DFT results

NbP [P-6m2] / PET-OMAD-S (machine-learned potential) / B$_0$ 175 GPa; vs expt.: NbP (I41md): bulk modulus = 207 GPa (synchrotron XRD in a diamond anvil cell)